crystal, symmetry, system, observed, method, remark, result
tetragonal Rh-Al compound RhAl3, "P4/nmm, no. 129", -, -, PET-OMat-S (machine-learned potential), -, atomic volume 15.2 Å³ per atom
monoclinic HfPtSe8SnTi, "P2/m, no. 10", -, -, vdW-DF, -, formation energy -0.77 eV atom⁻¹
Ta4AlGe, I422, -, -, vdW-DF2, -, formation energy -0.15 eV atom⁻¹
SrCuAsF, P4/nmm, +3.38% shear strain between [100] and [001], -, vdW-DF2, -, calculated band-gap energy 0.00 eV
orthorhombic Zr-Au-Cu compound ZrAuCu2, "Pmm2, no. 25", -, -, DFT (PBEsol), -, atomic volume 15.3 Å³ per atom
InGa2Al3Sb6, P3m1, -2% biaxial strain in the (11-20) plane, -, r2SCAN meta-GGA, -, length of lattice vector a 4.351 Å; unit-cell parameter c 21.14 Å; crystal density 5.024 g/cm³; ⟨dNN⟩ 2.642 Å; d_min(Ga–first shell) 2.626 Å; maximum first-shell Ga–neighbour separation r_max 2.675 Å
monoclinic barium lead tin telluride BaPb2SnTe4, "P2/m, no. 10", -, -, HSE06 hybrid DFT, -, calculated band-gap energy 1.10 eV
rhombohedral As4C5, "R3c, no. 161", -, -, PBEsol+D3(BJ), -, calculated Eg^dir 1.974 eV
Pb6CdSe7, I4/mmm, "+1% biaxial strain in the (110) plane, other dimensions held", -, GFN1-xTB (tight binding), -, strain-induced change in total energy 3.611 meV atom⁻¹; direction-averaged in-plane stress σip (positive for tension) 2.071 GPa
tetragonal indium gallium aluminum antimonide InGaAl2Sb4, "P-42m, no. 111", -, -, SCAN0, -, calculated Eg^dir 1.688 eV
Pb2Sn2Se2TeS, Cm, -, -, DFT (PBEsol), -, atomic volume 27.8 Å³ per atom
orthorhombic GeNa2SnTe4, "Fmm2, no. 42", -, -, MACE-MPA-0 (machine-learned potential), without LO-TO splitting, highest Γ-point phonon frequency 187 cm^-1
tetragonal Ti-W-In compound Ti5WIn2, "I4/mmm, no. 139", -, -, DFT (PBEsol), -, C33 159.4 GPa; C44 78.09 GPa; Poisson's ratio νH in the Hill approximation 0.314; longitudinal acoustic velocity (polycrystalline average) 5.065 km/s; polycrystalline transverse sound velocity 2.640 km/s; elastic Debye temperature θD 340.5 K
orthorhombic potassium indium bromide KIn3Br4, "Cmmm, no. 65", -, -, DFT (PBEsol), -, elastic Debye temperature θD 128.4 K
tetragonal CNTiV, "P4mm, no. 99", -, -, HSEsol+SOC, -, calculated band-gap energy 0.00 eV
rhombohedral Ge4SSeTe2, "R3m, no. 160", at a pressure of 3 GPa, -, r2SCAN meta-GGA, -, calculated Eg^dir 0.535 eV
cubic Fe-Ni compound Fe7Ni, "Im-3m, no. 229", -, -, SevenNet-0 (machine-learned potential), -, atomic volume 11.8 Å³ per atom
tetragonal BaFNaS, "P4/nmm, no. 129", -, -, r²SCAN+D3(BJ)-ATM, without LO-TO splitting, highest Γ-point phonon frequency 326 cm^-1
hexagonal Ni-Co-Sn compound NiCo2Sn2, "P-6m2, no. 187", -, -, DFT (PBEsol), not the ground state, polycrystalline transverse sound velocity 2.667 km/s; elastic Debye temperature θD 359.8 K
tetragonal In2O5Pb3Se, "P4/mmm, no. 123", -, -, SevenNet-0 (machine-learned potential), doubtful: the cell is unstable against strain in DFT, C11 116.3 GPa; C12 114.3 GPa; C13 67.13 GPa; C33 80.25 GPa; C44 -12.47 GPa
tetragonal BFe2, -, -, "ordered moment = 1.9 μB (tetragonal CuAl2-type, for Fe)", HSE06 hybrid DFT, -, electronic DOS in a window of about ±0.2 eV centered on the Fermi energy 0.290 states/eV per atom; spin polarization ratio near the Fermi energy -15.35 %; maximum atom-resolved spin moment 2.940 μB
monoclinic Ni-Au-Zn compound Ni2AuZn, "C2/m, no. 12", -, -, HSE06 hybrid DFT, doubtful: the cell isn't fully relaxed, net magnetization 0.38 μB per atom
tetragonal magnesium gallium tin nitride MgGa2SnN4, "I-42m, no. 121", -, -, DFT (PBEsol), doubtful, static εr 10.9
hexagonal CFO3RbSr, "P-6m2, no. 187", -, -, MS2, -, formation energy -2.43 eV atom⁻¹
orthorhombic hafnium tantalum vanadium carbide Hf2TaVC4, "Cmmm, no. 65", -, -, TPSS, -, electronic DOS in a window of about ±0.2 eV centered on the Fermi energy 0.411 states/eV per atom
monoclinic ordered In0.625Al0.375P, "Cm, no. 8", constrained to the In5Al3As8 lattice, -, MACE-MPA-0 (machine-learned potential), without LO-TO splitting, highest Γ-point phonon frequency 355 cm^-1
V3CuN, Pm-3m, -, -, optB86b-vdW, -, softest optical mode frequency at q = 0 (negative if unstable) 172.3 cm^-1
HfTaNbCu, F-43m, -, -, SevenNet-l3i5 (machine-learned potential), -, bulk elastic modulus 134 GPa
orthorhombic Ca-Rh-Ni-Zn compound Ca2RhNiZn, "Imm2, no. 44", -, -, PET-OMat-S (machine-learned potential), -, atomic volume 20.0 Å³ per atom
In3GaPSb3, Pm, +3% shear strain between [001] and [010], -, CAM-B3LYP, -, strain-induced change in total energy 3.566 meV atom⁻¹; τ 1.229 GPa
tetragonal Li2SiTe4Zn, "I-42m, no. 121", -, -, optB88-vdW, doubtful, CBM effective mass 0.22 m₀
monoclinic Cl4NaOV, "C2, no. 5", -, -, HSE06+D3(BJ), -, formation energy -1.65 eV atom⁻¹